Computed values

Task: estimate the PBEsol result for trigonal AlGaBP3 (P3m1).
Answer: lowest zone-center optical phonon frequency (negative if imaginary) 81.24 cm⁻¹, lattice thermal conductivity at 300 K, averaged over x, y and z 28.35 W m⁻¹ K⁻¹, κL (⊥ c, 300 K) 31.78 W m⁻¹ K⁻¹, c-axis lattice thermal conductivity at 300 K 21.50 W m⁻¹ K⁻¹ and mean κ_lat of the monoisotopic crystal at T = 300 K 29.19 W m⁻¹ K⁻¹

Q: What does r2SCAN give for B2 TiRu (Pm-3m) (at 6 GPa) (remark: without LO-TO splitting)?
A: The highest-frequency Γ mode without LO–TO splitting is 243 cm⁻¹.

Task: estimate the PBE result for zinc-blende ZnS (F-43m) (+2.4% biaxial strain in the (001) plane).
Answer: E_strained − E_unstrained 5.666 meV per atom and average in-plane normal stress (+ tensile, − compressive) 1.985 GPa

Experimentally, In3La (Pm-3m) has a = 4.732 Å.
Q: What does PBEsol give for cubic In3La (Pm-3m)?
A: The lattice parameter along the a axis is 4.710 angstrom, the crystallographic density Dx is 7.681 g/cm^3 and the average nearest-neighbor distance is 3.331 angstrom.

Q: What does r2SCAN give for tetragonal AlIn2N3 (I-4m2) (uniaxial [001] strain of +1.2%)?
A: The computed minimum vertical band gap is 0.862 eV.

When unstrained SiO2 (P3221) is measured, the volume is 12.56 Å³/atom (diffraction).
Task: estimate the PBE result for α-quartz silicon(IV) oxide (P3_121) (under biaxial strain of +2.4% in the (0001) plane).
Answer: V/N 13.6 Å³/atom

In the lab, GaSb (F-43m) shows a C11 of 88.5 GPa (cubic, 298 K) and a C12 of 40.33 GPa (298 K, ultrasonic wave velocities).
Q: What does PBEsol give for zinc-blende GaSb (F-43m)?
A: The C11 is 78.46 GPa and the C12 is 36.15 GPa.

Measurements on unstrained LiI (Fm-3m) find a band gap of 5.9 eV.
Q: What does GW (G0W0 from PBE) give for cubic LiI (lithium iodide) (Fm-3m) (uniaxial [001] strain of -2%)?
A: The computed minimum vertical band gap is 6.273 eV.